DFT results

r²SCAN predicts that rhombohedral Al1 As3 Ga4 N2 in R3m (+2% biaxial strain in the (0001) plane, other dimensions held) has a ⟨dNN⟩ of 2.189 Å, a shortest N–X distance (X in the first shell) of 1.954 Å and a d_max from N to its first coordination shell of 2.226 Å.

PBEsol gives tetragonal Ca1 O6 Pb2 Zr1 in P4mm a cell volume per atom of 14.8 Å^3/atom.

r²SCAN gives cubic Fe2 Mn1 Pt1 in Fm-3m a unit-cell edge length a of 5.980 Å, a ρ of 11.23 g/cm^3 and a ⟨dNN⟩ of 2.590 Å.

BEEF-vdW gives monoclinic Al7 Mn2 Ni2 in C2/m (remark: doubtful: the cells may be in different spin or electronic states, so their differences needn't come from the stated change) a N(E) within ~0.4 eV of EF of 0.489 states/eV per atom.

r2SCAN+rVV10 predicts that rhombohedral Ta5 W3 in R32 (-1% uniaxial strain along [0001]) has a calculated band-gap energy of 0.00 eV.

rVV10 predicts that monoclinic C18H10Br2N2 in P2_1/c (remark: doubtful) has a conduction-band effective mass of 4.10 m_e.

HSEsol gives scheelite-type CaMoO4 in I41/a (+1.6% biaxial strain in the (100) plane) a calculated band-gap energy of 4.97 eV. Experiment gives unstrained CaMoO4 (tetragonal scheelite, I41/a) a band gap of 3.79 eV (powder, UV-vis diffuse reflectance).

HSE06 predicts that orthorhombic Al3 Ni3 Ru2 Si2 in Amm2 (+1% biaxial strain in the (001) plane) has a cell volume per atom of 12.1 Å^3/atom.

PBEsol gives orthorhombic In1 N2 Zr1 in Imma a cell volume per atom of 12.4 Å^3/atom.

r²SCAN predicts that rhombohedral Ba1 Fe1 O6 Sc2 in R-3 (remark: doubtful) has a N(E) within ~0.2 eV of EF of 0.455 states/eV per atom and an electron spin polarization in an energy window around EF of 100 %.

r2SCAN+rVV10 predicts that cubic Ac2 Fe1 Na1 Se6 in Fm-3m has a calculated band-gap energy of 0.00 eV.

PBEsol gives Ir3Co4Rh in P4mm (at 1.5 GPa) a cell volume per atom of 12.1 Å^3/atom.

SevenNet-0 (machine-learned potential) predicts that BaAg2IrF8 in P2/m has a cell volume per atom of 17.0 Å^3/atom.

PBEsol predicts that monoclinic Co2 Ni3 Pt2 in C2/m (+2.4% uniaxial strain along [010], other dimensions held) has a N(E) within ~0.2 eV of EF of 1.095 states/eV per atom, an electron spin polarization in an energy window around EF of -69.65 %, a maximum local spin moment of 1.842 μ_B, an E_strain of 6.720 meV/atom and a uniaxial stress (tension positive) of 7.311 GPa.

r²SCAN predicts that TaRhCu4 in F-43m has a formation energy per atom of -0.14 eV/atom.

r²SCAN predicts that cubic Fe2 Ge1 O4 in Fd-3m (-3% biaxial strain in the (111) plane) has a unit-cell edge length a of 8.333 Å, a ρ of 5.719 g/cm^3, a ⟨dNN⟩ of 1.861 Å, a shortest Fe–X distance (X in the first shell) of 2.089 Å, a d_max from Fe to its first coordination shell of 2.143 Å and a strain component in the direction normal to (111) of 3.925 %. When unstrained Fe2 Ge1 O4 (Fd-3m) is measured, a = 8.413 Å (single crystal, single-crystal structure determination). When unstrained Fe2 Ge1 O4 (spinel, Fd-3m) is measured, the density is 5.51 g/cm³ (calculated from cell).